1. AlBNP (space group P3m1), at 4 GPa: WC cell volume per atom 11 A^3/atom
2. rhombohedral Al4C3 (space group R-3m), at 5 GPa: GGA-PBE hole eff. mass (directional harmonic avg.) 0.740 m_0
3. tetragonal NbSi₄W (space group P4/mmm): rSCAN mean density of states in a window of roughly ±0.2 eV centred on EF 0.222 states/eV per atom
4. CGeTi₂ MAX phase: GGA-PBEsol ρ 5.761 g/cm^3, average distance from each atom to its closest neighbor 2.258 Å, a-axis lattice constant 3.055 Å, c-axis lattice parameter 12.86 Å, mean distance between the germanium site and the 12 closest atoms 2.886 Å; vs experimental value: density 5.64 g/cm³ (H-phase, hexagonal, X-ray), a = 3.078, c = 12.934 Å (298 K)
5. rhombohedral IO₃Rb (space group R3m): GGA-PBEsol (remark: without LO-TO splitting) ω_max(Γ) 703 cm⁻¹
6. orthorhombic GeO₄Si (space group Cmmm): GGA-PBEsol ΔEf -2.3 eV/atom
7. rhombohedral SrSi₂ (strontium disilicide) (space group R3̄m): PET-OMAD-S (machine-learned potential) ΔEf -0.4 eV/atom; vs experimental value: SrSi2 (I41/amd): formation enthalpy -0.4177 eV/atom (298 K, Knudsen effusion mass spectrometry and weight loss)
8. AlB2N2P (space group P3m1): GGA-PBEsol cell volume per atom 10 A^3/atom